Calculated properties

compound & symmetry & system & method & remark & result & experiment \\
\hline
(010)-oriented SrSiN$_2$ surface & P2$_1$/c & 10.9 Å thick film & HSE06@PBE & - & ionization energy 4.45 eV & - \\
Al$_3$Ga$_3$P$_5$As & P3m1 & neutral Ga vacancy (site 3 of 3), 36 atoms per supercell, pure elements as reference & r²SCAN & doubtful: it includes the strain energy of another functional's geometry & formation energy 4.83 eV & - \\
GeS$_2$ & - & Ga-on-Ge substitution in a sheet, x_Ga = 25% & LDA & - & work function 5.96 eV & - \\
LiHS & Pmc2$_1$ & P-on-S substitution (site 1 of 2), 1 of 8 replaced & HSE06@PBE & - & theoretical widest gap near the Fermi level 2.164 eV; theoretical gap between filled and empty levels 1.556 eV; net spin moment of the cell 1 μB; largest spin moment on one atom 0.289 μB & - \\
TiHfSr$_2$O$_6$ & I4/m & P-on-O substitution (4-fold site), 1 of 24 replaced & optB88-vdW+U & - & net spin moment of the cell 1.001 μB; largest spin moment on one atom 0.319 μB & - \\
Ni$_2$B & I4/mcm & - & GGA-PBEsol & - & density of states within about 0.2 eV of the Fermi level 0.604 states/eV per atom & - \\
Mg$_2$RbAsSe & I-4m2 & neutral As vacancy, 25-atom supercell, -1% in-plane biaxial strain, (001)-oriented in the ordered crystal's frame & r²SCAN & - & net spin moment of the cell 1 μB; largest spin moment on one atom 0.048 μB & - \\
(100)-oriented Pt2Mo-type Ni$_2$V surface & Immm & 6.2 Å thick film & GGA-PBEsol & - & density of states within about 0.2 eV of the Fermi level 1.161 states/eV per atom & - \\
Zn$_6$CdMgO$_8$ & Cm & - & r²SCAN & - & hole mass (harmonic mean over directions) 0.760 m_e; energy of mixing from CdZn3O4 and MgZn3O4 in the Pm structure 3.587 meV/atom & - \\
SnCdSc & P-62m & - & GGA-PBE & doubtful: it includes the strain energy of another functional's geometry & formation energy -0.28 eV/atom & - \\
α-Fe & - & - & LDA (VWN) & - & net magnetic moment 2.15 μB/atom & saturation moment per atom 2.22 μB (ground state) \\
rock-salt LiBr & - & Mn-on-Li substitution, x_Mn = 6.25% & GGA-PBE & - & lattice constant a 5.522 Å; mean distance from the doped site to its 6 nearest neighbours 2.760 Å; change in volume per atom 0.518 % & - \\
Sn$_2$Mg$_2$As$_3$ & R3m & - & GGA-PBE & - & lattice constant a 4.056 Å; lattice constant c 35.36 Å & - \\
(100)-oriented HfSiO$_4$ surface & Pmn2$_1$ & 8.9 Å thick film & GGA-PBE & - & electron affinity 2.58 eV & - \\
fcc Co & - & - & r²SCAN & - & density of states within about 0.4 eV of the Fermi level 0.743 states/eV per atom; spin polarisation near the Fermi level -65.82 %; shear modulus (Hill average) 114.8 GPa; Young's modulus (Hill average) 292.4 GPa; elastic constant C11 298.9 GPa; elastic constant C12 173.9 GPa & Young's modulus 199.7 GPa (β (fcc), 298 K), C11 225 GPa (298 K), C12 160 GPa (298 K); Co (P63/mmc): shear modulus 77.47 GPa (averaged experimental value referred to 0 K) \\
(100)-oriented Pd$_2$GeSi surface & Pmn2$_1$ & 3.4 Å thick film & GGA-PBE & doubtful: it includes the strain energy of another functional's geometry & surface energy 1.15 J/m2 & - \\
(11-20)-oriented Al$_2$CS surface & R3m & 6.9 Å thick film & HSE06@PBE & - & electron affinity 3.39 eV & - \\
PtMnTe$_2$ & P-3m1 & - & GGA-PBE & - & density of states within about 0.2 eV of the Fermi level 0.588 states/eV per atom; spin polarisation near the Fermi level -8.74 %; largest spin moment on one atom 3.739 μB & - \\
GeSb$_2$Te$_4$ & R-3m & neutral Te interstitial, 28 atoms per supercell & GGA-PBE & - & density of states within about 0.4 eV of the Fermi level 0.475 states/eV per atom & - \\
monoclinic In$_2$Ge$_2$O$_7$ & - & - & HSE06@PBE & - & theoretical band gap 3.76 eV & band gap 4.43 eV \\
MgAl5 & P2/m & - & GGA-PBE & - & density of states within about 0.4 eV of the Fermi level 0.385 states/eV per atom & - \\
PtPdSTe & R3m & isolated sheet, 4 layers thick & optB88-vdW & - & cleavage energy 0.68 J/m2 & - \\
SbAsS$_3$ & Pmn2$_1$ & - & PET-MAD-S 1.6+D3(BJ) (machine-learned potential) & - & formation energy -0.28 eV/atom & - \\
beta-Ga2Se3 & Cc & (010) surface, 11.7 Å film & HSE06@PBE & - & theoretical smallest direct gap 2.259 eV & bulk Ga2Se3 (β, Cc): band gap 1.98 eV (300 K, electrical) \\